With HSE06, we obtain for RbCO₃ in No. 167 (-1.2% biaxial strain in the (11-20) plane) a theoretical band gap Eg of 0.00 eV.
With HSE06, we obtain for K₃Au₃H₄F₂ in No. 8 a theoretical smallest valence-to-conduction band gap at the same k-point of 3.745 eV.
With MS-B86bl, we obtain for RuCuIr₂ in No. 225 a density of states within about 0.2 eV of the Fermi energy of 1.141 states/eV per atom, a Fermi velocity averaged over the Fermi surface of 2.326 10⁵ m/s, a spin polarization around the Fermi energy of 12.58 % and a largest on-site spin moment of 1.454 μB.
With PET-MAD-S 1.6+D3(BJ) (machine-learned potential), we obtain for MgHg₅S₃Se₃ in No. 156 (remark: without LO-TO splitting) a top zone-centre optical mode of 305 cm^-1.
Calculations on MgHgZn2S4 in P3m1 with HSE03 yield a theoretical band gap Eg of 1.81 eV.
With MACE-MPA-0 (machine-learned potential), we obtain for PtNi5 in P4/mmm (on the lattice of CoNi5) (remark: without LO-TO splitting) a top zone-centre optical mode of 307 cm^-1.
Calculations on Ba₂SrIn in No. 99 with PBEsol+D3(BJ)+SOC yield a density of states within about 0.2 eV of the Fermi energy of 1.215 states/eV per atom and a Fermi velocity averaged over the Fermi surface of 2.579 10⁵ m/s.
With LDA, we obtain for ordered AlP₀.₇₅As₀.₂₅ in No. 38 a bulk modulus K of 85 GPa.
Calculations on TiAu₂Sn in No. 123 with PBEsol yield a Debye characteristic temperature from elastic data of 232.8 K.
In the lab, ZnCN2 (I-42d) shows a volume of 13.16 Å³/atom (293 K, diffraction). With r2SCAN+D4, we obtain for ZnCN₂ in No. 122 an atomic volume of 12.9 Å3/atom.
With MS-PBEl, we obtain for perovskite RbVF₃ a largest on-site spin moment of 2.700 μB.
Calculations on ScIn₂AlN₄ in No. 12 with r2SCAN yield an atomic volume of 11.3 Å3/atom.
Calculations on Rb2NbSeBr3Cl2 in Fmm2 with r2SCAN+D3(BJ)-ATM (remark: doubtful) yield a harmonic mean of the directional hole effective masses of 1.190 m0.
Calculations on NbTaCo in No. 74 (on the lattice of NbTaV) with PBEsol (remark: without LO-TO splitting) yield a top zone-centre optical mode of 270 cm^-1.
Calculations on La₄Zr₄Bi₃Pb in No. 107 with PET-MAD-S 1.6 (machine-learned potential) yield an atomic volume of 29.4 Å3/atom.
With PET-OMAD-S (machine-learned potential), we obtain for Ti₆Si₂As in No. 189 (remark: without LO-TO splitting) a top zone-centre optical mode of 390 cm^-1.